Computed values

* bcc Ta: DFT (PBE) mean density of states in a window of roughly ±0.4 eV centred on E_F 1.309 states/eV per atom, isotropically averaged Drude plasma energy 8.722 eV, direction-averaged resistivity scaling figure of merit (ρ_0λ) 4.288 10⁻¹⁶ Ω m² [experiment: plasma energy = 7.2 eV (295 K, Drude fit)]
* ReMo3S8 [Pmm2], neutral vacancy on the S sublattice (V_{S}) (site 4 of 4), 24-atom cell: optB88-vdW mean density of states in a window of roughly ±0.4 eV centred on E_F 0.238 states/eV per atom
* VTaNbC3 [P3m1]: r2SCAN meta-GGA mean density of states in a window of roughly ±0.4 eV centred on E_F 0.420 states/eV per atom
* PtRu3O8 [Cmmm], N substituting for O (N_{O}) (site 2 of 3), 12.5% N: DFT (PBEsol) (remark: doubtful: the average over energy may be far from the value at the Fermi level itself, and can even change the other way) mean density of states in a window of roughly ±0.4 eV centred on E_F 0.531 states/eV per atom
* ZrTiN2 [Pm]: DFT (PBE) mean density of states in a window of roughly ±0.4 eV centred on E_F 0.412 states/eV per atom
* ordered Ba0.75Sr0.25Si2 [C2/m]: DFT (PBEsol) mean density of states in a window of roughly ±0.4 eV centred on E_F 0.337 states/eV per atom
* LaIrSi3 [I4mm]: DFT (PBEsol) mean density of states in a window of roughly ±0.4 eV centred on E_F 0.319 states/eV per atom
* B20 NiSi, Cu substituting for Ni (Cu_{Ni}), 25% Cu: DFT (PBEsol) mean density of states in a window of roughly ±0.4 eV centred on E_F 0.426 states/eV per atom
* A15 GaNb3 [Pm-3n]: DFT (PBE) mean density of states in a window of roughly ±0.4 eV centred on E_F 1.282 states/eV per atom
* Y2Mg [R32]: DFT-LDA mean density of states in a window of roughly ±0.4 eV centred on E_F 1.265 states/eV per atom
* GeC3Si6 [Cm], neutral vacancy on the Si sublattice (V_{Si}) (site 5 of 6), 30-atom cell: GFN1-xTB (tight binding) mean density of states in a window of roughly ±0.4 eV centred on E_F 0.215 states/eV per atom
* TaSi4C5 [P3m1], Lu substituting for Ta, 1 in 4: revTPSS mean density of states in a window of roughly ±0.4 eV centred on E_F 0.157 states/eV per atom
* CuAl2 [P-3m1], under +2% of biaxial strain in the (0001) plane ({111} on the underlying cubic axes): r2SCAN meta-GGA (remark: doubtful) mean density of states in a window of roughly ±0.4 eV centred on E_F 0.276 states/eV per atom
* WNbSe4 [P-6m2]: r²SCAN+rVV10 mean density of states in a window of roughly ±0.4 eV centred on E_F 0.381 states/eV per atom
* TaGe2 [P3212], neutral vacancy on the Ge sublattice (V_{Ge}), 27-atom cell: DFT (PBE) mean density of states in a window of roughly ±0.4 eV centred on E_F 0.324 states/eV per atom
* Al6Cu [C2/m]: DFT (PBE) mean density of states in a window of roughly ±0.4 eV centred on E_F 0.391 states/eV per atom